With PET-OMat-S (machine-learned potential), we obtain for half-Heusler GePdTi a volume per atom of 18 A^3/atom. Measurements on GePdTi (P-62m) find a volume of 15.52 Å³/atom (293 K, diffraction).
With DFT (LDA), we obtain for AuNb5 (P4/mmm, no. 123) a volume per atom of 17 A^3/atom.
Calculations on FrRuF6 (R-3) with hybrid DFT (HSE06) yield a volume per atom of 20 A^3/atom.
Calculations on Pd3Se2 (R32, no. 155) (2.5 GPa) with MACE-MPA-0 (machine-learned potential) yield a volume per atom of 19 A^3/atom.
With PET-MAD-S 1.6 (machine-learned potential), we obtain for Hf4Mg3Zr2 (P-1, no. 2) (1 GPa) a volume per atom of 23 A^3/atom.
Calculations on S5SeW2Zr (Cm, no. 8) (+2.25% (001) biaxial strain) with optPBE-vdW yield a volume per atom of 22 A^3/atom.
With r2SCAN+SOC, we obtain for HfZrMo2Si2 (Cm) a volume per atom of 16 A^3/atom.
With hybrid DFT (HSE06), we obtain for Mn2Sb2Sr (P-3m1, no. 164) (-1% (0001) biaxial strain) (remark: not the ground state; doubtful: it relaxed to a cell whose proportions differ from the given one's by over 8%) a volume per atom of 29 A^3/atom.
Calculations on AlAsB5P5 (Pm, no. 6) with GFN1-xTB (tight binding) yield a volume per atom of 14 A^3/atom.
With DFT-PBEsol, we obtain for Sn2SeS3 (C2) a volume per atom of 28 A^3/atom.
Calculations on SrS (P63/mmc) with DFT-PBEsol yield a volume per atom of 27 A^3/atom. Experimentally, SrS (Fm-3m) has a volume of 27.26 Å³/atom (diffraction).
Calculations on alpha-PbO2-type GeO2 (Pbcn) (-0.75% biaxial strain in the (001) plane) with DFT (r2SCAN) yield a volume per atom of 9 A^3/atom. As measured, unstrained GeO2 (P42/mnm) has a volume of 9.23 Å³/atom (diffraction).
Calculations on AlCdF6 (R-3, no. 148) with DFT-PBEsol yield a volume per atom of 13 A^3/atom.
With DFT (r2SCAN), we obtain for RhP (Pnma) a volume per atom of 14 A^3/atom.
With HISS, we obtain for O7Si2SrTi (Cmcm, no. 63) (uniaxially strained by +0.75% along [001]) a volume per atom of 12 A^3/atom.
With DFT (r2SCAN), we obtain for Al2AsGaInSb3 (Cm, no. 8) a volume per atom of 29 A^3/atom.
With hybrid DFT (HSE06), we obtain for Au2Cu2SnSb (R3m) a volume per atom of 20 A^3/atom.
With PET-OMAD-S+D3(BJ) (machine-learned potential), we obtain for Mg2SSe (R-3m, no. 166) a volume per atom of 18 A^3/atom.
Calculations on BrCl7Sr4 (P-43m, no. 215) with DFT (r2SCAN) yield a volume per atom of 29 A^3/atom.
With HSE06+D3(BJ), we obtain for AlSe (aluminum monoselenide) (R-3m, no. 166) a volume per atom of 24 A^3/atom.
With Hartree-Fock, we obtain for Zn3V2O8 (zinc orthovanadate) (P-1, no. 2) a volume per atom of 13 A^3/atom.
Calculations on At3KRb2 (P-3m1, no. 164) with DFT (r2SCAN) yield a volume per atom of 52 A^3/atom.
With MACE-MPA-0+D3(BJ) (machine-learned potential), we obtain for YSc2AlN4 (R3m) a volume per atom of 11 A^3/atom.
With DFT-PBEsol, we obtain for pyrite-type zinc diselenide a volume per atom of 20 A^3/atom.
Calculations on B4GaP5 (R3m, no. 160) with PET-OMat-S (machine-learned potential) yield a volume per atom of 13 A^3/atom.
Calculations on AsNb3 (Pm-3n, no. 223) with HSEsol yield a volume per atom of 16 A^3/atom. When AsNb3 (P42/n) is measured, the volume is 17.22 Å³/atom (diffraction).
Calculations on InGa5Sb6 (R3) (+1% biaxial strain in the (0001) plane) with PET-OMAD-S (machine-learned potential) yield a volume per atom of 30 A^3/atom.
With DFT-PBEsol, we obtain for Ca2NiPt3 (R-3m, no. 166) a volume per atom of 17 A^3/atom.
Calculations on Ge2Sn (Imm2, no. 44) with DFT (r2SCAN) yield a volume per atom of 27 A^3/atom.
With SCAN+rVV10, we obtain for La3NbO7 (Cmcm, no. 63) a volume per atom of 15 A^3/atom. As measured, it has a volume of 15.01 Å³/atom (diffraction).
Calculations on B2BiFeO6 (R-3, no. 148) with DFT-PBEsol (remark: not the ground state) yield a volume per atom of 11 A^3/atom.
Calculations on CsSnCl2Br (Cm) with hybrid DFT (HSE06) yield a volume per atom of 39 A^3/atom.